Calculated properties

GGA-PBE gives ScAg2 (I4/mmm) a formation energy of -0.31 eV per atom.
HSEsol gives rock-salt NaCl (Fm-3m) a Debye temperature of 318 K. As measured, NaCl (Fm-3m) has a Debye temperature of 320 K (from elastic constants).
vdW-DF-cx predicts that LaTe3 (Cmcm) has a formation energy of -1.11 eV per atom.
HISS gives indium(III) telluride (Imm2) (on the r2SCAN+rVV10 structure) a calculated band gap of 1.20 eV. In experiments on In2Te3 (high-temperature, sphalerite, F-43m), the band gap is 1.04 eV (298 K).
HSEsol gives YIG (Ia-3d) an electronic permittivity of 4.68. As measured, Y3Fe5O12 (Ia-3d) has an electronic permittivity of 5 (garnet, approximate value).
MACE-MPA-0 (a learned potential that was trained on PBE), at its own relaxed structure and not DFT's predicts that Sc5Si3 (P63/mcm) has a formation energy of -0.77 eV per atom. As measured, it has a formation enthalpy of -719.1 kJ/mol (solute-solvent drop calorimetry at 1473 K).
PBE0 predicts that K4Ge(P2S6)2 (C2/c) has a calculated band gap of 4.09 eV. Measurements on K4Ge(P2S6)2 (monoclinic) find a band gap of 3.0 eV (single crystal).
HSE gives tetragonal AuCsI3 perovskite a calculated band gap of 1.40 eV. As measured, it has an optical gap of 1.31 eV (distorted perovskite, optical reflectivity).
PBE+D3 gives delta-yttrium sulfide a formation energy of -2.19 eV per atom. Experiment gives it a formation enthalpy of -1180 kJ/mol (298 K).
r2SCANh gives BaFe2Se3 (Pnma) a volume of 25.7 Å³ per atom. Measurements on it find a volume of 25.21 Å³/atom (300 K, diffraction).
rVV10 gives Nd3Te4 (I-43d) (remark: 4f moments left out) a magnetic moment of 0.00 μB per atom.
LAK predicts that Ge3NiY (Cmmm) has a volume of 18.6 Å³ per atom.
LAK predicts that anti-ReO3 copper nitride (remark: without LO-TO splitting) has a highest zone-center phonon of 632 cm⁻¹. In the lab, Cu3N (cubic anti-ReO3, Pm-3m) shows a highest zone-centre phonon of 629.1 cm⁻¹ (film, FTIR reflectivity and transmissivity).
PBE0 predicts that rhombohedral potassium iodate has a lattice constant a of 6.283 Å and a lattice constant c of 8.077 Å.
G₀W₀@r2SCAN, plus r2SCAN's shift by spin-orbit coupling predicts that chalcopyrite zinc germanium arsenide (on the r2SCAN structure) has a calculated band gap of 0.95 eV. In the lab, ZnGeAs2 (I-42d) shows a band gap of 1.15 eV (chalcopyrite, at Γ).
GGA-PBE gives thallium bismuth sulfide (R-3m) a lattice constant a of 4.157 Å and a lattice constant c of 22.355 Å. Measurements on it find a = 4.15 Å (rhombohedral).